compound  symmetry  case  method  remark  result  expt.
Au4Ag4Sn  I4/mmm, No. 139  -  DFT-r2SCAN  -  a-axis length 8.935 Å; unit-cell parameter c 4.060 Å; density 13.71 g/cm^3; mean nearest-neighbour distance 2.889 Å  -
Ga2Al4P5As  Cm, No. 8  biaxial ε∥ = +1%, (001) plane  DFT-r2SCAN  -  a-axis length 13.02 Å; b 3.929 Å; unit-cell parameter c 10.92 Å; density 3.138 g/cm^3; mean nearest-neighbour distance 2.379 Å; shortest Ga–neighbor distance in the first coordination shell 2.363 Å  -
MnFe3N4  Fmm2  -  DFT-r2SCAN  -  a-axis length 5.955 Å; b 5.955 Å; unit-cell parameter c 8.451 Å; density 6.174 g/cm^3; mean nearest-neighbour distance 1.818 Å  -
HfV3In2C2  P3m1, No. 156  -  DFT-r2SCAN  -  a-axis length 3.093 Å; unit-cell parameter c 13.85 Å; density 8.469 g/cm^3; mean nearest-neighbour distance 2.289 Å  -
MgHf2Pt4Zn  R-3m, No. 166  -  DFT-r2SCAN  -  a-axis length 4.552 Å; unit-cell parameter c 22.26 Å; density 15.30 g/cm^3; mean nearest-neighbour distance 2.770 Å; shortest Mg–neighbor distance in the first coordination shell 2.766 Å; distance from Mg to its farthest first-shell neighbor 2.787 Å  -
HfZr5C6  C2/m, No. 12  -  DFT-r2SCAN  -  a-axis length 17.27 Å; b 3.324 Å; unit-cell parameter c 5.755 Å; density 7.536 g/cm^3; mean nearest-neighbour distance 2.343 Å; lattice parameter β (conventional cell) 109.5 degrees  -
HfZr6N7  R-3m, No. 166  pressurized to 12 GPa  DFT-r2SCAN  -  a-axis length 3.188 Å; unit-cell parameter c 54.90 Å; density 8.496 g/cm^3; mean nearest-neighbour distance 2.250 Å; shortest Hf–neighbor distance in the first coordination shell 2.219 Å; distance from Hf to its farthest first-shell neighbor 2.219 Å  -
ZrTiSn2Se2  P4mm, No. 99  pressurized to 2 GPa  DFT-r2SCAN  -  a-axis length 3.908 Å; unit-cell parameter c 8.185 Å; density 7.099 g/cm^3; mean nearest-neighbour distance 2.761 Å; shortest Ti–neighbor distance in the first coordination shell 2.724 Å; distance from Ti to its farthest first-shell neighbor 2.966 Å  -
Sc6TeSe  Amm2  +3% biaxial strain in the (001) plane  DFT-r2SCAN  -  a-axis length 9.014 Å; b 3.795 Å; unit-cell parameter c 10.95 Å; density 4.221 g/cm^3; mean nearest-neighbour distance 2.888 Å; shortest Sc–neighbor distance in the first coordination shell 2.817 Å  -
Ru5RhPt2  P3m1, No. 156  -  DFT-r2SCAN  -  a-axis length 2.723 Å; unit-cell parameter c 17.52 Å; density 14.73 g/cm^3; mean nearest-neighbour distance 2.635 Å; shortest Rh–neighbor distance in the first coordination shell 2.684 Å; distance from Rh to its farthest first-shell neighbor 2.723 Å  -
CdZn2BiSb  P-3m1  -0.5% biaxial strain in the (0001) plane  DFT-r2SCAN  -  a-axis length 4.339 Å; unit-cell parameter c 15.28 Å; density 7.653 g/cm^3; mean nearest-neighbour distance 2.807 Å; shortest Cd–neighbor distance in the first coordination shell 3.086 Å; distance from Cd to its farthest first-shell neighbor 3.128 Å  -
C20H8N2S4  P2_1, No. 4  pressurized to 1.5 GPa  rVV10  -  a-axis length 12.65 Å; b 3.783 Å; unit-cell parameter c 15.54 Å; density 1.809 g/cm^3; mean nearest-neighbour distance 1.282 Å; shortest S–neighbor distance in the first coordination shell 1.736 Å  C20H8N2S4 (P21): a = 12.581 Å (single crystal, 298 K, single-crystal X-ray diffraction, on the paper's own axes)
RuPt2Ni2Ga5  P4mm, No. 99  pressurized to 4 GPa  DFT-r2SCAN  -  a-axis length 3.021 Å; unit-cell parameter c 14.41 Å; density 12.09 g/cm^3; mean nearest-neighbour distance 2.542 Å; shortest Ru–neighbor distance in the first coordination shell 2.553 Å; distance from Ru to its farthest first-shell neighbor 3.021 Å  -
Al4As3Sb  P-4m2, No. 115  -  DFT-r2SCAN  -  a-axis length 4.107 Å; unit-cell parameter c 11.59 Å; density 3.861 g/cm^3; mean nearest-neighbour distance 2.497 Å  -
Sn6S2PoTe3  C2/m  -  DFT-r2SCAN  -  a-axis length 7.560 Å; b 13.48 Å; unit-cell parameter c 7.610 Å; density 6.247 g/cm^3; mean nearest-neighbour distance 2.944 Å; lattice parameter β (conventional cell) 110.3 degrees  -
Sc2MnCuSi4  Amm2  -2.4% biaxial strain in the (001) plane  DFT-r2SCAN  -  a-axis length 6.028 Å; b 3.829 Å; unit-cell parameter c 9.664 Å; density 4.775 g/cm^3; mean nearest-neighbour distance 2.445 Å; shortest Si–neighbor distance in the first coordination shell 2.319 Å  -
wurtzite AlN  P63mc  -  DFT-HSE06  -  a-axis length 3.105 Å; unit-cell parameter c 4.969 Å; density 3.281 g/cm^3; mean nearest-neighbour distance 1.886 Å; shortest N–neighbor distance in the first coordination shell 1.886 Å; distance from N to its farthest first-shell neighbor 1.898 Å  a = 3.111, c = 4.979 Å (wurtzite), density 3.26 g/cm³ (2H)
MoRu2Al6  Fmmm, No. 69  -  DFT-r2SCAN  -  a-axis length 4.484 Å; b 8.456 Å; unit-cell parameter c 13.49 Å; density 5.973 g/cm^3; mean nearest-neighbour distance 2.579 Å; shortest Mo–neighbor distance in the first coordination shell 2.618 Å  -
As2Te5  C2/m, No. 12  biaxial ε∥ = +1%, (100) plane  r²SCAN+D3(BJ)  -  a-axis length 14.06 Å; b 4.050 Å; unit-cell parameter c 9.571 Å; density 5.884 g/cm^3; mean nearest-neighbour distance 2.728 Å; shortest Te–neighbor distance in the first coordination shell 2.679 Å  -
Pb3STeSe  C2/m, No. 12  biaxial ε∥ = -1.2%, (100) plane  DFT-HSE06  -  a-axis length 23.06 Å; b 4.345 Å; unit-cell parameter c 7.535 Å; density 8.008 g/cm^3; mean nearest-neighbour distance 3.060 Å; shortest Pb–neighbor distance in the first coordination shell 2.984 Å  -
U4Te3O4  I4/mmm, No. 139  uniaxially strained by +1.5% along [001]  DFT-PBEsol  -  a-axis length 3.910 Å; unit-cell parameter c 27.35 Å; density 11.11 g/cm^3; mean nearest-neighbour distance 2.533 Å; shortest U–neighbor distance in the first coordination shell 2.253 Å; distance from U to its farthest first-shell neighbor 2.358 Å  unstrained U4Te3O4 (I4/mmm): a = 4.01, c = 27.54 Å (single crystal, single-crystal X-ray diffraction)
AgScInAl  Pmmm, No. 47  uniaxially strained by -1.5% along [010]  DFT-r2SCAN  -  a-axis length 4.186 Å; b 4.272 Å; unit-cell parameter c 4.304 Å; density 6.357 g/cm^3; mean nearest-neighbour distance 2.991 Å; shortest Ag–neighbor distance in the first coordination shell 2.991 Å  -
MgGa  C2/m, No. 12  uniaxially strained by +1.6% along [001]  DFT-r2SCAN  doubtful: the cells may differ in a second way, such as a distortion that only some of them made, so their differences needn't come from the stated change  a-axis length 10.46 Å; b 3.085 Å; density 4.128 g/cm^3; mean nearest-neighbour distance 2.852 Å; shortest Mg–neighbor distance in the first coordination shell 2.887 Å; distance from Mg to its farthest first-shell neighbor 3.351 Å  -
Pb2ZnGe2O7  P-42_1m, No. 113  -  DFT-r2SCAN  -  a-axis length 8.222 Å; unit-cell parameter c 5.419 Å; density 6.681 g/cm^3; mean nearest-neighbour distance 1.870 Å; shortest O–neighbor distance in the first coordination shell 1.730 Å; distance from O to its farthest first-shell neighbor 1.957 Å  -
C8H18N4O6  P2_1/c, No. 14  pressurized to 1 GPa  r²SCAN+D3(BJ)  -  a-axis length 7.570 Å; b 6.294 Å; unit-cell parameter c 12.49 Å; density 1.609 g/cm^3; mean nearest-neighbour distance 1.125 Å; shortest H–neighbor distance in the first coordination shell 1.017 Å  C8H18N4O6 (P21/c): a = 7.794, b = 6.448, c = 13.655 Å (200 K, X-ray diffraction, on the paper's own axes)
Ge4SPoTe2  Fmm2, No. 42  biaxial ε∥ = +0.8%, (001) plane  DFT-HSE06  -  a-axis length 8.250 Å; b 11.92 Å; mean nearest-neighbour distance 2.660 Å; shortest Po–neighbor distance in the first coordination shell 2.978 Å  -
WAs2  Cmc2_1, No. 36  uniaxially strained by -1% along [001]  DFT-r2SCAN  -  a-axis length 3.312 Å; b 11.75 Å; unit-cell parameter c 5.254 Å; density 10.84 g/cm^3; mean nearest-neighbour distance 2.460 Å; shortest As–neighbor distance in the first coordination shell 2.393 Å  -
Zn4S2SeTe  Pm  -1.6% biaxial strain in the (001) plane  DFT-HSE06  -  a-axis length 6.476 Å; b 3.947 Å; unit-cell parameter c 7.034 Å; density 4.915 g/cm^3; mean nearest-neighbour distance 2.386 Å; shortest Se–neighbor distance in the first coordination shell 2.414 Å  -
Fe4STe3  P4mm  -  rev-vdW-DF2  -  a-axis length 3.634 Å; unit-cell parameter c 12.17 Å; density 6.592 g/cm^3; mean nearest-neighbour distance 2.403 Å; shortest Te–neighbor distance in the first coordination shell 2.480 Å; distance from Te to its farthest first-shell neighbor 2.572 Å  -
TaW3S7Te  P3m1, No. 156  uniaxially strained by -1.5% along [11-20]  r²SCAN+D3(BJ)  -  a-axis length 3.245 Å; unit-cell parameter c 25.17 Å; density 7.920 g/cm^3; mean nearest-neighbour distance 2.441 Å; shortest S–neighbor distance in the first coordination shell 2.395 Å; distance from S to its farthest first-shell neighbor 2.454 Å  -
MgSc2Co  P4/mmm  -  DFT-r2SCAN  -  a-axis length 3.194 Å; unit-cell parameter c 7.773 Å; density 3.627 g/cm^3; mean nearest-neighbour distance 2.838 Å  -
C26H18Se2  P-1, No. 2  -  r²SCAN+D3(BJ)  -  a-axis length 9.830 Å; b 10.31 Å; unit-cell parameter c 11.18 Å; density 1.696 g/cm^3; mean nearest-neighbour distance 1.172 Å; shortest Se–neighbor distance in the first coordination shell 1.915 Å  a = 10.598, b = 11.575, c = 9.947 Å (single crystal, 292.2 K, single-crystal X-ray diffraction, on the paper's own axes)